At the DFT (LDA) level, SnGeSeTe (space group Pm) (+5.4% shear strain between [100] and [010]) (remark: doubtful: the gap is so narrow that the bands may be inverted) shows a m$_h$* (harmonic average over directions) of 0.259 m0. According to DFT-PBE, vacancy-ordered double perovskite cesium hexachlorostannate (space group Fm$\bar{3}$m, #225) (-1% isotropic strain within the (110) plane) (remark: doubtful) has a m$_h$* (harmonic average over directions) of 2.188 m0. According to WC, monoclinic ordered Si$_{2.5}$Ge$_{0.5}$N$_4$ (space group Cc, #9) has a m$_h$* (harmonic average over directions) of 1.377 m0. At the r2SCAN+rVV10 level, SnSi2N4 (space group Imma) shows a m$_h$* (harmonic average over directions) of 0.635 m0. At the WC level, monoclinic SnSi$_2$O$_6$ (space group C2, #5) shows a m$_h$* (harmonic average over directions) of 2.801 m0. According to rev-vdW-DF2, monoclinic SnPbBr$_2$I$_2$ (space group Pm, #6) (+0.8% isotropic strain within the (001) plane) (remark: doubtful) has a m$_h$* (harmonic average over directions) of 2.035 m0. At the PBE+D3(BJ) level, monoclinic VTaO$_5$ (space group P2$_1$/m, #11) (remark: doubtful) shows a m$_h$* (harmonic average over directions) of 2.624 m0. According to DFT-PBE, trigonal ordered CuIn$_{0.5}$Ga$_{0.5}$O$_2$ (space group P$\bar{3}$m1, #164) (-1% isotropic strain within the (10$\bar{1}$0) plane) (remark: doubtful) has a m$_h$* (harmonic average over directions) of 2.984 m0. As measured, unstrained SiC (α, P63mc) has a hole mass of 1 m_e (weighted average). At the DFT (LDA) level, hexagonal silicon carbide (SiC) (space group P6$_3$/mmc, #194) (at the lattice parameters of GeC) shows a m$_h$* (harmonic average over directions) of 0.566 m0. At the r2SCAN+D3(BJ) level, Mo4SSe7 (space group Pm) (+2% uniaxial strain along [100], other dimensions held) shows a m$_h$* (harmonic average over directions) of 0.855 m0, a strain energy E$_s$ of 4.603 meV atom⁻¹ and a tension-positive uniaxial stress of 3.584 GPa. In experiments on NaBr (Fm-3m), the shear modulus is 11 GPa (cubic, polycrystal, 293 K), the Young's modulus is 29 GPa, the C11 is 39.7 GPa (300 K) and the C12 is 9.7 GPa (rock-salt, single crystal, 293 K). According to DFT (r2SCAN), rock-salt sodium bromide has a m$_h$* (harmonic average over directions) of 1.056 m0, a shear modulus (VRH average) of 13.72 GPa, a modulus of elasticity (Hill average) of 34.22 GPa, an elastic constant C$_{11}$ of 48.45 GPa and an elastic constant C$_{12}$ of 9.67 GPa. At the DFT-PBE level, calcite-type scandium borate shows a m$_h$* (harmonic average over directions) of 1.711 m0.